First-principles data

* ZrNbCAs [P-3m1, #164]: r2SCAN resistivity ρ at 300 K 20.9 uOhm cm
* LiCeNi2P2 [P-3m1, #164]: PBEsol resistivity ρ at 300 K 69.8 uOhm cm
* LaZn2Al2 [I4/mmm, #139]: PBEsol resistivity ρ at 300 K 14.1 uOhm cm
* KPt2 [Fd-3m, #227]: PBEsol resistivity ρ at 300 K 12.9 uOhm cm
* La4SiTe3 [I4/mmm]: r2SCAN resistivity ρ at 300 K 29.4 uOhm cm
* BaSrPt [R3m]: PBEsol resistivity ρ at 300 K 29.9 uOhm cm
* Zr6TcAs2 [P-62m, #189]: r2SCAN resistivity ρ at 300 K 151.6 uOhm cm
* LiPtAl2 [Fm-3m, #225]: r2SCAN resistivity ρ at 300 K 6.3 uOhm cm
* ThCu2Si2 [I4/mmm, #139]: r2SCAN resistivity ρ at 300 K 24.8 uOhm cm
* rock salt zirconium monoarsenide: r2SCAN resistivity ρ at 300 K 41.1 uOhm cm [experimental value: ZrAs (P63/mmc): resistivity = 393 μΩ cm (powder, 300 K, four-lead)]
* NiZnAs [F-43m, #216]: PBEsol resistivity ρ at 300 K 13.2 uOhm cm
* Rh2IrZnAl2 [P-3m1, #164]: PBEsol resistivity ρ at 300 K 3.0 uOhm cm
* ThHg3 [P6_3/mmc, #194]: PBEsol resistivity ρ at 300 K 32.0 uOhm cm
* Pt2AgIn [I4/mmm, #139]: r2SCAN resistivity ρ at 300 K 4.0 uOhm cm
* LaThBeSi3 [Fmmm]: r2SCAN resistivity ρ at 300 K 29.9 uOhm cm
* LuCu2Si2 [I4/mmm, #139]: r2SCAN resistivity ρ at 300 K 10.0 uOhm cm
* LiPdIn2 [Fm-3m, #225]: r2SCAN resistivity ρ at 300 K 9.6 uOhm cm
* LaIrAs [I4_1md, #109]: r2SCAN resistivity ρ at 300 K 113.3 uOhm cm
* La2ThIn [P4/mmm]: r2SCAN resistivity ρ at 300 K 127.2 uOhm cm
* CaZr2N3 [P-3m1, #164]: PBEsol resistivity ρ at 300 K 37.7 uOhm cm
* LiPd2Sn [Fm-3m, #225]: r2SCAN resistivity ρ at 300 K 9.3 uOhm cm
* Nb4C3 [Pm-3m, #221]: PBEsol resistivity ρ at 300 K 64.1 uOhm cm
* La2PSe [R-3m, #166]: r2SCAN resistivity ρ at 300 K 21.3 uOhm cm
* C15 Laves phase BaPd2 [Fd-3m, #227]: r2SCAN resistivity ρ at 300 K 37.2 uOhm cm
* AcAg [Pm-3m, #221]: r2SCAN resistivity ρ at 300 K 17.7 uOhm cm
* TiGeTe [P4/nmm, #129]: r2SCAN resistivity ρ at 300 K 19.5 uOhm cm
* Y2TiSb3 [R-3m, #166]: PBEsol resistivity ρ at 300 K 44.9 uOhm cm
* Sr2N [P-3m1]: PBEsol resistivity ρ at 300 K 8.4 uOhm cm
* Ag4O [P-43m]: PBEsol resistivity ρ at 300 K 49.3 uOhm cm
* Ti2TaC3 [Immm, #71]: r2SCAN resistivity ρ at 300 K 15.0 uOhm cm
* Ta2WRu [P4/mmm, #123]: PBEsol resistivity ρ at 300 K 12.8 uOhm cm
* NiPdZn2 [P4/mmm, #123]: r2SCAN resistivity ρ at 300 K 4.2 uOhm cm